Simulation summary

According to r²SCAN+U, MoSbO4 [I41md] has an enthalpy of formation of -1.82 eV/atom.
According to r²SCAN, Ba3ZrO5 [P4/ncc] has a net magnetic moment μ of 0.00 μ_B/atom.
According to r²SCAN, orthorhombic Au₃KGeS₄ [Pbca] has a density of 5.94 g/cm^3 and a cohesive energy per atom of 3.50 eV/atom.
According to r²SCAN, tetragonal Co₂GeS₄ [I4̄2m] has a calculated VBM–CBM gap of 1.20 eV.
At the r²SCAN+U level, monoclinic MnLa₂SrO₆ [P2₁/c] shows a net magnetic moment μ of 0.00 μ_B/atom.
According to r²SCANh, CaY3H6 [R-3m] has a density of 3.62 g/cm^3 and an E_compound − E_competing phases of 57 meV per atom.
At the the learned potential PET-MAD, at its own relaxed structure and not DFT's level, trigonal Pt₂As [P3̄m1] shows an equilibrium volume predicted by a machine-learned interatomic potential of 22.32 Å³/atom, a formation energy from a machine learning potential at its own optimized geometries of 0.021 eV/atom and a ML-potential decomposition energy (negative if stable, all structures relaxed with the same potential) of 344 meV per atom.
According to r²SCAN, the (10-17) surface of Zn2AuInO4 [R3m] (remark: may be polar) has a surface formation energy of 1.07 J m-2.
According to r²SCAN+rVV10, CmSI [Pmmn] has an enthalpy of formation of -1.93 eV/atom.
According to r²SCAN, monoclinic RuY₂O₆ [P2/c] has a maximum magnetic moment on an individual atom of 0.92 Bohr magnetons, a μ_0M of 0.00 T and an energy of the lowest non-ferromagnetic order relative to the ferromagnetic state of -13 meV per magnetic atom.
According to a study of an altermagnet's splitting in HSE06 (with r²SCAN+U's k-mesh correction), NiTeO4 [Pnc2] (remark: from a coarse k-mesh) has a mean AM spin splitting at the HSE06 level of 0.031 eV.
At the r²SCAN+rVV10 level, tetragonal CrNbP₃ [P4/nmm] shows a V/N of 14.7 Å³/atom.
According to r²SCAN, hexagonal IrAlO₃ [P6₃/mmc] has a calculated VBM–CBM gap of 2.60 eV.
At the r²SCAN level, a (112̄0)-oriented surface of trigonal TcRe₂O₆ [P3̄1m] shows a surface formation energy of 1.89 J m-2.
In the lab, Co3Y (R-3m) shows an ordered moment of 0.55 μB (single crystal, for Co, polarised neutron diffraction) and a saturation moment per atom of 0.3125 μB (polycrystal, 4.2 K, magnetisation isotherms to 10 T). According to revTPSS, rhombohedral Co₃Y [R3̄m] (remark: the magnetic order is undecided) has a maximum magnetic moment on an individual atom of 1.55 Bohr magnetons, a μ_0M of 0.75 T and an unsigned degree of spin polarisation at E_F of 67 %.
At the r²SCAN level, orthorhombic RuCa₃O₅ [P2₁2₁2₁] shows an enthalpy of formation of -2.47 eV/atom.
At the r²SCAN level, BaFeRuGe2 [I-4m2] shows a maximum magnetic moment on an individual atom of 2.66 Bohr magnetons, a μ_0M of 0.27 T, an unsigned degree of spin polarisation at E_F of 25 % and an energy of the lowest non-ferromagnetic order relative to the ferromagnetic state of 9 meV per magnetic atom.
According to r²SCAN, rhombohedral Pd₂CoH₂ [R3̄m] has a G of 55 GPa and an elastic modulus (E) of 149 GPa.
At the r²SCAN+rVV10 level, monoclinic MgSi₂Se₅ [C2/m] shows a density of 4.05 g/cm^3, an E_compound − E_competing phases of 72 meV per atom and a cohesive energy per atom of 3.81 eV/atom.
According to PBEsol+DMFT at 600 K with a fixed double counting, Ca3YFe4Sn12 [Pm-3n] (double counting: fixed, bands: pbesol, kelvin: 600) has a magnetic-ion contribution to the states at the poorer edge of the DMFT gap (0 if there is no gap or a wide band sets it) of 0.00 %.
According to r²SCAN, tetragonal Al₃Co₈Fe₄P [P4/mmm] has a bulk modulus B_0 of 208 GPa.
According to r²SCAN+DMFT at 600 K with a fixed double counting, cubic Ru₄Co₃Ta [Im3̄m] (double counting: fixed, bands: r2scan, kelvin: 600) has a magnetic-ion contribution to the states at the poorer edge of the DMFT gap (0 if there is no gap or a wide band sets it) of 0.00 %.
According to r²SCAN+rVV10, triclinic Y₃GeTaCl₅ [P1] (remark: the magnetic order is undecided) has a maximum magnetic moment on an individual atom of 0.17 Bohr magnetons, a μ_0M of 0.00 T and an unsigned degree of spin polarisation at E_F of 7 %.
According to r²SCAN+rVV10, cubic Sn₃Co₃As₄ [Fm3̄m] has a density of 7.43 g/cm^3, an E_compound − E_competing phases of 295 meV per atom, a cohesive energy per atom of 3.65 eV/atom and an electronic DOS g(E_F) of 0.41 per eV per atom.
At the r²SCAN level, monoclinic ThFeMnCaO₆ [P2₁] shows an enthalpy of formation of -2.84 eV/atom.
At the r²SCAN level, a (101)-oriented surface of orthorhombic TaHfN₃ [Pnma] shows a surface formation energy of 0.85 J m-2.
At the r²SCAN level, orthorhombic FeMn₃Sc₂ [Cmcm] (remark: the magnetic order is undecided) shows a net magnetic moment μ of 0.58 μ_B/atom.
According to r²SCAN+rVV10, triclinic NiYLaS₅ [P1̄] has an enthalpy of formation of -1.64 eV/atom.
At the r²SCAN+rVV10 level, tetragonal BaK₂Te₂ [P4/nmm] shows a calculated VBM–CBM gap of 2.24 eV.
At the r²SCAN level, Zr2VAl3 [P63/mmc] shows a net magnetic moment μ of 0.34 μ_B/atom.
At the r²SCAN+rVV10 level, triclinic CoGeNS₂ [P1] shows an enthalpy of formation of -0.20 eV/atom.
According to r²SCAN, Mg2TiNbO5N [P1] has a density of 4.37 g/cm^3, an E_compound − E_competing phases of 43 meV per atom and a cohesive energy per atom of 6.12 eV/atom.